First-principles data

With PET-OMat-S (machine-learned potential), we obtain for Mn$_{5}$Ni [P-62m] an elastic constant C44 of 80.88 GPa, a Poisson's ratio (Hill average) of 0.250, a longitudinal speed of sound in a polycrystal of 5.832 km/s, a transverse speed of sound in a polycrystal of 3.365 km/s and an elastic Debye temperature of 504.7 K. Calculations on FGaS [P3m1] (pressurized to 2 GPa) with DFT (LDA) yield a calculated smallest direct gap of 3.297 eV. Calculations on MgNb2O6 [P-31m] (on the lattice of MgV2O6) with hybrid DFT (HSE06) yield a mean electron effective mass of 1.29 m_e. Calculations on IrNi$_{5}$ [C2/m] with DFT-PBEsol yield a volume of 11 Å³/atom. Calculations on Cu$_{3}$Ta$_{2}$Ti$_{2}$ [P3m1] with DFT (r2SCAN) yield a lattice constant a of 4.889 Å, a lattice constant c of 4.970 Å, a density of 10.46 g/cm³ and a mean distance to the nearest neighbour of 2.535 Å. Calculations on In2ScAl5N8 [Cm] with DFT (r2SCAN) yield a hole mass (harmonic mean over directions) of 1.277 m_e. With hybrid DFT (HSE06), we obtain for CaInI3 [Cmcm] a calculated band gap of 3.5 eV. With PET-OMat-S (machine-learned potential), we obtain for CPbSi$_{8}$ [R3m] a formation energy of 0.4 eV/atom. With DFT (r2SCAN), we obtain for CoCu$_{4}$Ta [F-43m] a density of states within about 0.2 eV of the Fermi level of 0.346 states/eV per atom. With DFT-PBEsol, we obtain for wurtzite zinc polonide a volume of 31 Å³/atom. When ZnPo (F-43m) is measured, the volume is 31.39 Å³/atom (diffraction). With vdW-DF3-opt2, we obtain for CsF$_{5}$Pb$_{2}$ [I4/mmm] a bulk modulus of 32 GPa. Calculations on CoCuTi$_{4}$ [P4/mmm] with DFT-PBEsol yield a formation energy of -0.2 eV/atom. With hybrid DFT (HSE06), we obtain for Cu2HgSnS4 [I-42m] (-4.5% uniaxial strain along [100]) a calculated smallest direct gap of 0.751 eV. Measurements on unstrained Cu2HgSnS4 (I-42m) find a band gap of 0.9 eV (powder, diffuse reflectance). With PET-MAD-S 1.6 (machine-learned potential), we obtain for SbScV [I4/mmm] (remark: without LO-TO splitting) a highest zone-center phonon frequency of 265 cm-1. With PET-OMat-S (machine-learned potential), we obtain for Ga$_{2}$SnTe [I-42d] a bulk modulus of 35 GPa. Calculations on GeO$_{5}$Sc$_{2}$Sn [P3m1] with r2SCAN+rVV10 yield a reflectance at 589 nm of 22.23 %, a refractive index at 589 nm of 2.634, an extinction coefficient at 589 nm of 0.585, a refractive index at 193 nm of 2.116 and an extinction coefficient at 193 nm of 1.826. With MS-B86bl, we obtain for F$_{6}$Li$_{2}$Nb [P312] a volume of 12 Å³/atom. Experiment gives F6Li2Nb (P-31m) a volume of 10.95 Å³/atom (diffraction). Calculations on Al$_{3}$GaMn$_{4}$Nb$_{4}$Ni$_{4}$ [P-43m] with WC (remark: doubtful: it includes the strain energy of another functional's geometry) yield a formation energy of -0.2 eV/atom. With DFT (r2SCAN), we obtain for MgO$_{6}$SnY$_{2}$ [P-6m2] a mean electron effective mass of 0.66 m_e. Calculations on AuCs$_{4}$O$_{2}$RbSe [P4/mmm] with DFT (r2SCAN) yield a formation energy of -1.2 eV/atom. Calculations on BaCoRhSn$_{2}$ [P4/nmm] (in the unit cell of BaRhIrSn$_{2}$) with hybrid DFT (HSE06) yield a calculated band gap of 0.0 eV. Calculations on Au$_{2}$Cd$_{2}$La [I4/mmm] (in the unit cell of LaAu$_{2}$Zn$_{2}$) with GAM yield a density of states within about 0.2 eV of the Fermi level of 0.641 states/eV per atom. Calculations on Rb2VBr5 [I4mm] with PET-OMat-S (machine-learned potential) yield a volume of 39 Å³/atom. With SCAN, we obtain for scandium fluoride [P6$_{3}$/mmc] (in the unit cell of YF$_{3}$) a hole mass (harmonic mean over directions) of 2.747 m_e.